Q: What does DD-RSH-CAM give for the In_Ga defect (site 3 of 3) in orthorhombic Ga3AlNP3 (space group Pmm2) (1-in-12 replacement)?
A: The calculated largest eigenvalue gap in the neighborhood of the Fermi level is 1.569 eV and the calculated energy separation between the highest filled and lowest empty states is 1.569 eV.

Task: estimate the HSE result for the neutral V_F defect in trigonal francium lithium aluminum fluoride Fr2LiAlF6 (space group P-3m1) (periodic cell with 30 atoms).
Answer: calculated largest eigenvalue gap in the neighborhood of the Fermi level 6.332 eV, calculated energy separation between the highest filled and lowest empty states 1.267 eV, total spin moment ms of the cell 1 μ_B and maximum site-projected spin moment 0.051 μ_B

Q: What does HSE give for triclinic PtSi4P4 (space group P1)?
A: The calculated largest eigenvalue gap in the neighborhood of the Fermi level is 0.391 eV and the calculated energy separation between the highest filled and lowest empty states is 0.391 eV.

Q: What does HSE give for Ba12Sr3P2Te13 (space group Fmm2) (close pair) (remark: doubtful: the cell isn't fully relaxed)?
A: The calculated largest eigenvalue gap in the neighborhood of the Fermi level is 0.770 eV, the calculated energy separation between the highest filled and lowest empty states is 0.399 eV, the total spin moment ms of the cell is 2 μ_B, the maximum site-projected spin moment is 0.707 μ_B and the defect–defect interaction energy (negative if attractive) is -0.516 eV.

Task: estimate the HSE result for the neutral V_In defect (site 2 of 2) in monoclinic lanthanum indium bismuth selenide LaIn2BiSe4 (space group P2/m) (periodic cell with 32 atoms).
Answer: calculated largest eigenvalue gap in the neighborhood of the Fermi level 0.616 eV and calculated energy separation between the highest filled and lowest empty states 0.000 eV

Task: estimate the HSE result for Hf substituting for Ti in MnTiVSe4 (space group P1) (1 in 4).
Answer: calculated largest eigenvalue gap in the neighborhood of the Fermi level 0.996 eV, calculated energy separation between the highest filled and lowest empty states 0.996 eV, total spin moment ms of the cell 0.000 μ_B and maximum site-projected spin moment 4.522 μ_B

Q: What does HSE give for the neutral V_In defect (site 1 of 2) in monoclinic scandium indium aluminum nitride ScIn3Al4N8 (space group C2) (periodic cell with 32 atoms) (remark: doubtful: the cell, or its vacuum, may be too small for this result)?
A: The calculated largest eigenvalue gap in the neighborhood of the Fermi level is 1.749 eV, the calculated energy separation between the highest filled and lowest empty states is 1.749 eV, the total spin moment ms of the cell is 1 μ_B and the maximum site-projected spin moment is 0.666 μ_B.

Q: What does evGW0@r2SCAN give for the neutral Se_Pt defect (next to 6 Se) in triclinic Sn2Pt2SSe7 (space group P1) (periodic cell with 36 atoms)?
A: The calculated largest eigenvalue gap in the neighborhood of the Fermi level is 1.194 eV and the calculated energy separation between the highest filled and lowest empty states is 1.194 eV.

Task: estimate the optB86b-vdW result for the Ga_Cu defect in hexagonal CuCNS (space group P6_3mc) (1-in-8 replacement).
Answer: calculated largest eigenvalue gap in the neighborhood of the Fermi level 1.901 eV and calculated energy separation between the highest filled and lowest empty states 1.901 eV
Experimentally, undoped CuCNS (P63mc) has a band gap of 3.6 eV.

Task: estimate the DD-r2SCANH result for the Si_Ge defect in stannite Cu2CdGeS4 (1-in-4 replacement).
Answer: calculated largest eigenvalue gap in the neighborhood of the Fermi level 1.560 eV and calculated energy separation between the highest filled and lowest empty states 1.560 eV
As measured, undoped Cu2CdGeS4 (Pmn21) has a band gap of 2.04 eV (powder, external quantum efficiency edge).

Q: What does evGW0@PBEsol give for the neutral As_Sb defect in rhombohedral InAl3As3Sb (space group R3m) (periodic cell with 32 atoms)?
A: The calculated largest eigenvalue gap in the neighborhood of the Fermi level is 1.239 eV and the calculated energy separation between the highest filled and lowest empty states is 1.239 eV.

Q: What does HSE give for beta-TeO3?
A: The calculated largest eigenvalue gap in the neighborhood of the Fermi level is 2.868 eV and the calculated energy separation between the highest filled and lowest empty states is 2.868 eV.
Experimentally, TeO3 (R-3c) has a band gap of 3.1 eV (reanalysis of a published diffuse reflectance spectrum).

Task: estimate the DFT-LDA result for the W_Mo defect in powellite (CaMoO4) (1-in-8 replacement).
Answer: calculated largest eigenvalue gap in the neighborhood of the Fermi level 3.385 eV and calculated energy separation between the highest filled and lowest empty states 3.385 eV
In experiments on undoped CaMoO4 (tetragonal scheelite, I41/a), the band gap is 3.79 eV (powder, UV-vis diffuse reflectance).

Task: estimate the r²SCAN result for the Sr_Ti defect in half-Heusler TiPtGe (space group F-43m) (1-in-8 replacement).
Answer: calculated largest eigenvalue gap in the neighborhood of the Fermi level 0.851 eV and calculated energy separation between the highest filled and lowest empty states 0.000 eV

Task: estimate the r²SCAN result for monoclinic cadmium tin selenide CdSn5Se6 (space group C2/m).
Answer: calculated largest eigenvalue gap in the neighborhood of the Fermi level 0.264 eV and calculated energy separation between the highest filled and lowest empty states 0.264 eV

Task: estimate the r2SCAN0 result for a neutral P vacancy (site 1 of 4) in InGa5P6 (space group Pmm2) (24-atom cell).
Answer: calculated largest eigenvalue gap in the neighborhood of the Fermi level 0.506 eV and calculated energy separation between the highest filled and lowest empty states 0.000 eV